Computed values

formula  space group  case  theory  remark  result  lab value
La2AsBi  P4/mmm  -  r2SCAN  -  elastic constant C33 138.6 GPa; elastic constant C44 25.40 GPa; isotropic Poisson ratio (VRH) 0.247; longitudinal wave velocity of the polycrystalline aggregate 3.922 km/s; v_t (polycrystal) 2.274 km/s; elastic-constant Debye temperature T_D 233.3 K  -
CaMg5AlGa  C2/c  -  optB86b-vdW  -  calculated E_gap 0.00 eV  -
Ba2SiO4  P2_1/m  -2.4% biaxial strain in the (100) plane  MACE-MPA-0+D3(BJ) (machine-learned potential)  -  volume per atom 17.3 Å³/atom  unstrained Ba2SiO4 (Pnma): volume = 15.84 Å³/atom (diffraction)
TiNbV2N4  P4/mmm  -2% biaxial strain in the (110) plane  r2SCAN  -  volume per atom 9.2 Å³/atom  -
Rh4Zn3Bi  I4/mmm  -  LDA (VWN)  -  density of states within about 0.2 eV of the Fermi energy 0.260 states/eV per atom  -
Cu3Tl2SeS  R3m  -  r2SCAN  -  volume per atom 20.8 Å³/atom  -
ordered VAuAl1.5Ga0.5  Fmmm  -  r2SCAN  -  ΔE_f -0.31 eV/atom  -
AgAlGeO4  I-4  +1.2% biaxial strain in the (001) plane  PBEsol  -  calculated lowest direct band-gap energy E_dir 1.006 eV  -
ordered Hf0.25Ti0.75Si  Pmmm  -3% uniaxial strain along [100]  LDA  -  calculated E_gap 0.00 eV  -
CuMoFe2Pt4  P4/mmm  +0.75% biaxial strain in the (001) plane  r2SCAN  -  volume per atom 14.2 Å³/atom  -
LuMgSn2  P4/nmm  -  PBEsol  -  volume per atom 23.4 Å³/atom  -
GaCuS2  R-3m  -  B1WC  -  calculated lowest direct band-gap energy E_dir 2.537 eV  GaCuS2 (I-42d): band gap = 2.33 eV
Cs3Cu2Cl3IBr  I-4m2  -  r2SCAN+D4  doubtful: it includes the strain energy of another functional's geometry  ΔE_f -1.48 eV/atom  -
KHg2PSe4  I222  -  r2SCAN  -  conduction-band effective mass 0.13 m_e  -
FeAl5  P-62m  spins ferromagnetic  PBEsol  -  density of states within about 0.4 eV of the Fermi energy 0.496 states/eV per atom; largest on-site spin moment 0.000 μ_B  -
InGa2BSb4  R3m  -  mBEEF  -  density of states within about 0.2 eV of the Fermi energy 0.061 states/eV per atom  -
Ba2ZnSeO6  Fm-3m  +2.4% uniaxial strain along [001]  HSE06  -  volume per atom 12.7 Å³/atom  -
In3Al3As2Sb4  P3m1  -  PET-OMAD-S (machine-learned potential)  -  volume per atom 29.6 Å³/atom  -
Y2CoReCSi2  Cm  on the lattice of Y2CoMnCSi2  HLE17  -  density of states within about 0.2 eV of the Fermi energy 0.507 states/eV per atom  -
Ag2HgGeS2Se2  Fmm2  -  evGW0@r2SCAN  -  calculated lowest direct band-gap energy E_dir 0.659 eV  -
VSiO2  R-3m  -  RPA@r2SCAN  doubtful: it includes the strain energy of another functional's geometry  ΔE_f -1.78 eV/atom  -
chalcopyrite CuInTe2  -  -1% biaxial strain in the (001) plane  PBEsol  -  volume per atom 29.4 Å³/atom  unstrained CuInTe2 (I-42d): volume = 29.33 Å³/atom (diffraction)
YCrPd6  P4/mmm  -  PET-OMat-S (machine-learned potential)  not the ground state  bulk modulus B 126 GPa  -
C8H8O2Se2  P-1  -  HSE06+D3  -  calculated E_gap 1.82 eV  -